First-principles data

crystal & symmetry & expt. & functional & V/N [Å³/atom] \\
\hline
orthorhombic BaCu$_{2}$SiTe$_{4}$ & #23 & - & r2SCAN meta-GGA & 31.6 \\
hexagonal ZrIrSn & #189 & volume = 18.88 Å³/atom (diffraction) & r2SCAN meta-GGA & 19.3 \\
orthorhombic Mg$_{2}$AgAuS$_{4}$ & #65 & - & r2SCAN meta-GGA & 20.2 \\
CoAsS & Pmn21 & CoAsS (Pca21): volume = 14.51 Å³/atom (diffraction) & PET-OMat-S (machine-learned potential) & 15.0 \\